Sb2B3N5 [I-4m2] by PBEsol -> theoretical band gap 0.00 eV
rhombohedral La₆O₁₂U [R3̄], (0001) plane strained biaxially by +1% by r2SCAN+SOC (remark: doubtful) -> hole mass (harmonic mean over directions) 3.692 m_e
hexagonal Kr (krypton) [P6₃/mmc], at 8 gigapascals by HSE06+D3 -> theoretical smallest direct gap 9.307 eV, hole mass (harmonic mean over directions) 1.058 m_e; vs experiment: Kr (Fm-3m) at ambient pressure: optical gap = 10.17 eV (n=1 exciton in vacuum-ultraviolet absorption)
γ-CuTi-type AgTi, +1.6% [110] uniaxial strain by PBEsol -> volume 16.7 Å³/atom; vs experiment: unstrained AgTi (P4/mmm): volume = 17.17 Å³/atom (diffraction)
Zn2HgS2Te [I-4m2], at 3 GPa by r2SCAN -> hole mass (harmonic mean over directions) 0.227 m_e
hexagonal ordered Li₃As₀.₅P₀.₅ [P6̄m2] by HSE06 -> volume 15.1 Å³/atom
orthorhombic BPRu₂Sc [Cmcm], keeping the YRu₂BP lattice by r2SCAN -> density of states within about 0.2 eV of the Fermi level 0.505 states/eV per atom, shear modulus (Hill average) 54.93 GPa, Young's modulus (Hill average) 147.4 GPa, Poisson's ratio (Hill average) 0.342, longitudinal speed of sound in a polycrystal 5.979 km/s, transverse speed of sound in a polycrystal 2.929 km/s
BaZrO3 [R-3] by PBEsol -> bulk modulus 106 GPa